Simulation summary

* ordered Ga<sub>0.5</sub>Al<sub>0.5</sub>Sb in R3m: DFT-PBEsol formation energy per atom -0.11 eV/atom
* RbTaF3 in Pm-3m: PET-OMAD-S (machine-learned potential) volume per atom 15.6 Å3/atom
* YNi2GeP in I4mm: DFT-PBEsol bulk modulus 147 GPa
* O3 S3 Sb1 Sc1 Zn2 in P1: DFT (r2SCAN) static ε<sub>r</sub> 19.0
* TiSnO4 in I41md: DFT (r2SCAN) computed bandgap energy 2.20 eV
* Mg1 O4 Sr1 in C2: WC volume per atom 12.3 Å3/atom
* Pb2 S3 Sn1 in Immm, +1.5% biaxial strain in the (010) plane, other dimensions held: HSE12s computed min. direct gap 0.394 eV, strain energy 5.413 meV atom⁻¹, average in-plane normal stress (+ tensile, − compressive) 2.142 GPa
* Se1 Te2 Zn3 in Pmm2: rev-vdW-DF2 volume per atom 27.4 Å3/atom
* Lu1 Nb2 O8 Sc1 in I-4m2: DFT-PBEsol formation energy per atom -3.02 eV/atom
* GeSi2 in P-3m1, +1% biaxial strain in the (0001) plane: evGW@r2SCAN computed min. direct gap 1.793 eV
* LuInSe2 in R3m: DFT (r2SCAN) (remark: without LO-TO splitting) ω<sub>max</sub>(Γ) 168 cm^-1
* Hf1 Pt2 Se5 Te1 in P3m1, -1.6% biaxial strain in the (0001) plane: rVV10 density of states within about 0.2 eV of the Fermi energy 0.134 states/eV per atom, strain energy 5.099 meV atom⁻¹, average in-plane normal stress (+ tensile, − compressive) -2.132 GPa
* Al2Te3 in Cc, at 0.5 GPa: DFT-PBEsol (remark: without LO-TO splitting) ω<sub>max</sub>(Γ) 355 cm^-1
* Ag2GeSe2Te in Cmc21: DFT (r2SCAN) hole effective mass (harmonic mean over directions) 0.143 mₑ
* Al2 Fe1 Rh3 in P4/mmm, -3% uniaxial strain along [100]: DFT (r2SCAN) density of states within about 0.2 eV of the Fermi energy 0.375 states/eV per atom, DOS spin polarization near E<sub>F</sub> -44.48 %, highest spin magnetic moment among all atomic sites 3.435 μB, strain energy 9.861 meV atom⁻¹, uniaxial stress (tension positive) -8.251 GPa
* ordered CdS<sub>0.5</sub>Te<sub>0.5</sub> in Pmn2<sub>1</sub>, at 1.5 GPa: PET-OMAD-S (machine-learned potential) volume per atom 28.2 Å3/atom
* Cu2HfAs2 in P-3m1: hybrid DFT (HSE06) density of states within about 0.2 eV of the Fermi energy 0.087 states/eV per atom
* Au3 Pt1 in Pmmm: hybrid DFT (HSE06) computed bandgap energy 0.00 eV
* Al2 Se3 in Cc, -2% biaxial strain in the (001) plane: r2SCAN+rVV10 volume per atom 24.0 Å3/atom; vs experimental value: unstrained Al2 Se3 (Cc): volume = 24.63 Å³/atom (diffraction)
* Cs4H3Br in Pmmm: DFT (LDA) Voigt–Reuss–Hill shear modulus 7.02 GPa, isotropic Young's modulus in the Voigt–Reuss–Hill (VRH) scheme 17.85 GPa, VRH Poisson's ratio 0.271, speed of sound (longitudinal, polycrystalline) 2.429 km/s, speed of sound (shear waves, polycrystal) 1.362 km/s, Θ<sub>D</sub> (elastic) 139.7 K
* Al2 Co1 Cu1 Ni1 in P3m1: DFT-PBEsol density of states within about 0.2 eV of the Fermi energy 0.572 states/eV per atom
* ordered Zr<sub>0.5</sub>Ti<sub>0.5</sub>Se<sub>2</sub> in P-1: AM05 (remark: doubtful: it includes the strain energy of another functional's geometry) formation energy per atom -1.13 eV/atom
* Cu1 Ga1 Sc2 in P4/mmm: hybrid DFT (HSE06) (remark: doubtful: it includes the strain energy of another functional's geometry) formation energy per atom -0.50 eV/atom
* Mg3 Zr2 in R-3m, +1% biaxial strain in the (0001) plane: PET-MAD-S 1.6 (machine-learned potential) (remark: without LO-TO splitting) ω<sub>max</sub>(Γ) 243 cm^-1
* Br1 Cd1 Li1 S1 in P3m1: DFT (r2SCAN) computed min. direct gap 2.345 eV
* C1 Li1 N1 O1 in Cmcm: G0W0+BSE binding energy of the first direct exciton 3.054 eV, energy of the lowest optically active exciton 7.312 eV, index of refraction at 589 nm (excitons included) 1.641
* Ba1 Mg1 Pt4 in F-43m: DFT (LDA) density of states within about 0.2 eV of the Fermi energy 0.784 states/eV per atom
* Br3 F1 in Cmc2<sub>1</sub>: rVV10 formation energy per atom -0.60 eV/atom
* Ca1 Cu2 Zn2 in I4/mmm: OFR2 formation energy per atom -0.15 eV/atom
* ordered BaHf<sub>0.5</sub>Ti<sub>0.5</sub>RhAs<sub>2</sub> in C222, on the lattice of Ba2HfTiRh2P4: DFT (LDA) density of states within about 0.2 eV of the Fermi energy 0.409 states/eV per atom
* Cl6 Cs2 Zr1 in P-3m1, +1.5% uniaxial strain along [1-100]: HSE12+SOC computed bandgap energy 5.47 eV; vs experimental value: Cl6 Cs2 Zr1 (Fm-3m): optical gap = 4.77 eV (nanostructure, UV-visible absorption onset)
* GaAl2BAs4 in P3m1, on the lattice of GaAl2BP4: TPSS computed min. direct gap 0.300 eV